ZrPd4Sn (Cmmm)
functional: r²SCAN
mean atomic volume: 17 Å^3/atom

ClHNa₂O (#11)
functional: r²SCAN
mean atomic volume: 15 Å^3/atom

FPSi (#156)
functional: r2SCAN+rVV10
mean atomic volume: 19 Å^3/atom

CuEuO₇P₂ (#2)
functional: r²SCAN
mean atomic volume: 12 Å^3/atom

Ca₃Mg₇Rh₄ (#12)
functional: r²SCAN
mean atomic volume: 21 Å^3/atom

Ga₃Ni₄RuY₂ (#115)
functional: r²SCAN
mean atomic volume: 16 Å^3/atom

Cu₃Nb₂O₈ (#2)
functional: r2SCAN+U
mean atomic volume: 12 Å^3/atom

Pm2GaSbO7 (Imma)
functional: r²SCAN
mean atomic volume: 13 Å^3/atom

C₄H₆ClN₃Zn (#14)
functional: r2SCAN+rVV10
mean atomic volume: 11 Å^3/atom
observed: volume 11.45 Å³/atom (293 K, diffraction)

HfRh₉Sc₂ (#123)
functional: r²SCAN
mean atomic volume: 15 Å^3/atom

Cl₃Cu₅NaO₈Se₂ (#62)
functional: r2SCAN+U
mean atomic volume: 16 Å^3/atom

Br₆InMgRb (#163)
functional: r2SCAN+rVV10
mean atomic volume: 34 Å^3/atom

AgCuInMg (#216)
functional: r²SCAN
mean atomic volume: 17 Å^3/atom

Br₈GeNa₆ (#225)
functional: r2SCAN+rVV10
mean atomic volume: 27 Å^3/atom

LiNp₅S₈ (#1)
functional: r²SCAN
mean atomic volume: 22 Å^3/atom

O₃Sb₂ (#227)
functional: r2SCAN+rVV10
mean atomic volume: 17 Å^3/atom
observed: volume 17.17 Å³/atom (diffraction)

Ba2InGe (Amm2)
functional: r²SCAN
mean atomic volume: 37 Å^3/atom

F₆NpV (#225)
functional: r2SCAN+U
mean atomic volume: 19 Å^3/atom

OSi₁₄Sr₁₃ (#12)
functional: r²SCAN
mean atomic volume: 26 Å^3/atom

Cl₄PdRb₂ (#123)
functional: r2SCAN+rVV10
mean atomic volume: 31 Å^3/atom

AuPt₄Zn₁₀ (#166)
functional: r²SCAN
mean atomic volume: 17 Å^3/atom

AgInMn₂Se₄ (#121)
functional: r2SCAN+rVV10
mean atomic volume: 26 Å^3/atom

MgVPt14 (P4/mmm)
functional: r²SCAN
mean atomic volume: 15 Å^3/atom

AgGeNbO₅ (#15)
functional: r²SCAN
mean atomic volume: 13 Å^3/atom

C₂InZnZr₄ (#187)
functional: r²SCAN
mean atomic volume: 18 Å^3/atom

As₂F₇Rb (#1)
functional: r²SCAN
mean atomic volume: 18 Å^3/atom

F₁₂UZr₂ (#12)
functional: r2SCAN+U
mean atomic volume: 13 Å^3/atom

O₃Pt₂ (#65)
functional: r²SCAN
mean atomic volume: 12 Å^3/atom

Ga2AmSe4 (Cccm)
functional: r2SCAN+rVV10
mean atomic volume: 26 Å^3/atom

Mo₂Ni₈Pd (#12)
functional: r²SCAN
mean atomic volume: 12 Å^3/atom

AlGeY (#187)
functional: r²SCAN
mean atomic volume: 21 Å^3/atom
observed: AlGeY (Cmcm): volume 20.31 Å³/atom (diffraction)

Cl₃H₂Sc (#194)
functional: r2SCAN+rVV10
mean atomic volume: 22 Å^3/atom